Calculated properties

r2SCAN+rVV10 gives ThN2H2 (space group #62) a heat of formation of -1.10 eV/atom. r2SCAN predicts that ZrO2: monoclinic ZrO2 with 1 Cl, 1 Nb and 1 O added, and 1 Zr removed, structure dcb401 has a total energy change from the initial state of -0.05 eV. PBEsol predicts that Rb3Cd2Br2F5 (space group I4/mmm) has a heat of formation of -2.15 eV/atom. r2SCAN predicts that the (0001) surface of Pt3Au2 (space group #164) has a surface energy σ of 0.89 J/m². r2SCAN predicts that the (01-12) surface of Chevrel MgMo6S8 has a surface energy σ of 0.55 J/m². r2SCAN (Freysoldt) gives Si-doped AlGaN (28% Al, [Si] = 10^19.5 cm⁻³) grown at 1050 °C with Δμ(N) = −1 eV a common logarithm of the number of conduction electrons per cubic centimetre of 19.50, a base-10 logarithm of the number of free and bound cation vacancies per cubic centimeter of 16.84 and a donor chemical potential relative to saturation of 0.343 eV. r2SCAN gives V3B2 (space group #127) a V/N of 9.8 Å^3/atom. Measurements on V3B2 (P4/mbm) find a volume of 10.02 Å³/atom (diffraction). r2SCAN predicts that ScNiP (space group P-6m2) has a density of 5.03 g/cc, an energy relative to competing phases of 25 meV atom⁻¹, a cohesive energy per atom of 5.28 eV/atom and a D(E_F) of 0.46 per eV per atom.